Q: What does r2SCAN give for Mn₂NiSn₃ (space group Cmmm)?
A: The speed of sound (longitudinal, polycrystalline) is 3.781 km/s, the shear sound speed (polycrystalline) is 2.146 km/s and the elastic-constant Debye temperature T_D is 264.0 K.

Task: estimate the sX-LDA result for Li2MgCdSb2 (space group P-4m2).
Answer: calculated min. direct gap 1.298 eV and hole conductivity effective mass (directional harmonic mean) 0.203 m_e

Q: What does WC give for LaAu2Li2 (space group I4/mmm) (+1.6% biaxial strain in the (001) plane, other dimensions held)?
A: The density of states within about 0.2 eV of the Fermi energy is 0.497 states/eV per atom.

Q: What does r2SCAN+D3(BJ) give for BrC₆I₂N₃O₆ (space group C2) (remark: doubtful: it includes the strain energy of another functional's geometry)?
A: The formation energy per atom is 0.04 eV atom⁻¹.

Task: estimate the r2SCAN-L result for Al₃GaN₃Sb (space group Cm) (remark: doubtful: it includes the strain energy of another functional's geometry).
Answer: formation energy per atom -0.68 eV atom⁻¹

Task: estimate the HSE06 result for chalcopyrite AgGaS2 (space group I-42d) (+0.8% biaxial strain in the (110) plane).
Answer: atomic volume 21.9 Å^3/atom
Measurements on unstrained AgGaS2 (I-42d) find a volume of 21.30 Å³/atom (diffraction).

Q: What does PBEsol give for Al₄Fe₂Mn (space group R3̄m) (pressurized to 5 GPa) (remark: doubtful)?
A: The magnetic moment is 0.00 Bohr magnetons per atom.

Task: estimate the PBEsol result for Sn3Se4 (space group C2/m) (-2% biaxial strain in the (001) plane).
Answer: atomic volume 26.8 Å^3/atom

Task: estimate the r2SCAN+SOC result for Hf₂RhV₃ (space group R3̄m) (+1% equibiaxial strain in (0001)).
Answer: density of states within about 0.2 eV of the Fermi energy 0.548 states/eV per atom, energy difference ΔE with respect to the unstrained lattice 2.262 meV atom⁻¹ and ⟨σ_∥⟩ (tension positive) 2.327 GPa

Task: estimate the HSE06 result for Ge₂W (space group I4/mmm) (+3.6% equibiaxial strain in (001)).
Answer: calculated bandgap energy 0.00 eV

Q: What does PBEsol give for Ga₂N₇Sc₃Y₂ (space group R3m) (ε_biax = +2.4% in the (0001) plane, all other strains zero)?
A: The hole conductivity effective mass (directional harmonic mean) is 0.513 m_e, the energy difference ΔE with respect to the unstrained lattice is 18.91 meV atom⁻¹ and the ⟨σ_∥⟩ (tension positive) is 10.61 GPa.

Task: estimate the r2SCAN result for AlGa₃S₂Se₂ (space group P3m1) (+2.4% strain applied along the [11̄00] axis).
Answer: calculated min. direct gap 1.879 eV

Task: estimate the GFN1-xTB (tight binding) result for B₅GaP₆ (space group P3m1) (+1.5% equibiaxial strain in (101̄0)).
Answer: energy difference ΔE with respect to the unstrained lattice 6.095 meV atom⁻¹ and ⟨σ_∥⟩ (tension positive) 4.432 GPa

Task: estimate the CHGNet 0.3.0 (machine-learned potential) result for BaCoNi3O8 (space group R-3m) (on the lattice of CaCoNi3O8).
Answer: C44 9.50 GPa, Voigt-Reuss-Hill Poisson ratio ν_VRH 0.442, speed of sound (longitudinal, polycrystalline) 5.892 km/s, shear sound speed (polycrystalline) 1.908 km/s and elastic-constant Debye temperature T_D 285.0 K

Task: estimate the r2SCAN result for ordered Zr₀.₇₅Ti₀.₂₅Se (space group Fdd2) (ε_biax = -2.4% in the (100) plane, all other strains zero).
Answer: calculated bandgap energy 0.00 eV

Q: What does WC give for AlCuV (space group P4/nmm) (-1.5% equibiaxial strain in (100))?
A: The calculated bandgap energy is 0.00 eV.